DFT results

Q: What does hybrid DFT (HSE06) give for BaYInO4 (Pca21, orthorhombic)?
A: The high-frequency relative permittivity is 3.85, the lowest zone-center optical phonon frequency is 60 cm^-1 and the maximum zone-center phonon frequency with LO-TO splitting is 653 cm^-1.

Task: estimate the r2SCAN+U result for Gd2Ni2O5 (Cc, monoclinic).
Answer: shear modulus G 47 GPa and Young modulus 126 GPa

Q: What does r2SCAN+rVV10 give for Ta5Sb4 (I4/m)?
A: The Ep,mid/Ep,max of the three principal plasma energies is 0.87, the planar-surface αs is 46 %, the daylight transmittance at a film thickness of 10 nm is 26 %, the Q_LSP (−ε′/ε″) at 633 nm is 0.00, the power reflection coefficient at 633 nm is 52 % and the difference in reflectivity between polarization directions at a wavelength of 633 nm is 5 points.

Task: estimate the r2SCAN+rVV10, harmonic result for Cd4TeS3 (I-42m).
Answer: lowest Γ-point optical phonon frequency (r2SCAN, negative if imaginary) 44 cm^-1, maximum Γ-point phonon frequency ω_max (r²SCAN, no non-analytic term correction) 282 cm^-1, r2SCAN frequency of the softest cell-doubling mode (imaginary shown as negative) 33 cm^-1, largest imaginary phonon frequency (r2SCAN, given as negative, 0 if none) 0 cm^-1, maximum phonon frequency (r2SCAN) 293 cm^-1 and avg. phonon freq. (DFT, r2SCAN) 155 cm^-1

Task: estimate the OFR2 result for Fe2CoGa (F-43m, cubic).
Answer: D_calc 8.81 g/cm³ and DOS at the Fermi level 0.87 per eV per atom

Task: estimate the DFT (r2SCAN) result for La4Ni3Ir (Pmm2, orthorhombic).
Answer: D_calc 8.30 g/cm³, energy relative to competing phases 22 meV atom⁻¹, atomization energy per atom 5.01 eV atom⁻¹ and DOS at the Fermi level 0.71 per eV per atom

Q: What does DFT (r2SCAN) give for zinc-blende BePo?
A: The D_calc is 7.08 g/cm³ and the energy relative to competing phases is -109 meV atom⁻¹.
Experiment gives BePo (F-43m) a density of 7.3 g/cm³ (sphalerite).

Q: What does r2SCANh give for bixbyite-type Tl2O3 (nonmagnetic calculation)?
A: The cell volume per atom is 14.7 A^3/atom.
When Tl2O3 (Ia-3) is measured, the volume is 14.61 Å³/atom (diffraction).

Task: estimate the ensemble Monte Carlo (on r2SCAN's valleys corrected by HSE06) result for GaAl3N4 (Pm, monoclinic).
Answer: mean electron velocity over the first 50 nm of travel (E = 300 kV/cm) 2.48 10⁷ cm/s and electron vd (300 kV/cm) 2.59 10⁷ cm/s

Task: estimate the DFT (r2SCAN) result for AgIn2AsTe2 (I-4m2) (remark: without scattering by electrons).
Answer: r2SCAN phonon thermal conductivity in the a direction at 300 K from Boltzmann transport theory 2.83 W m-1 K-1, component of the lattice thermal conductivity tensor along b at 300 K (DFT-r2SCAN, BTE) 2.83 W m-1 K-1, c-axis κ_lat at 300 K from first-principles Boltzmann transport (r²SCAN) 1.63 W m-1 K-1, direction-averaged phonon thermal conductivity of the isotopically pure crystal at 300 K from the Boltzmann transport equation with r2SCAN 2.44 W m-1 K-1 and r2SCAN Boltzmann-transport lattice thermal conductivity κl along the best-conducting direction at 300 K 2.83 W m-1 K-1

Task: estimate the hybrid DFT (HSE06) result for Hg3ZnSe4 (I-42m, tetragonal).
Answer: computed minimum direct band gap 0.39 eV

Q: What does DFT (r2SCAN) give for Li2MgCdP2 (I-42d)?
A: The compression modulus is 58 GPa.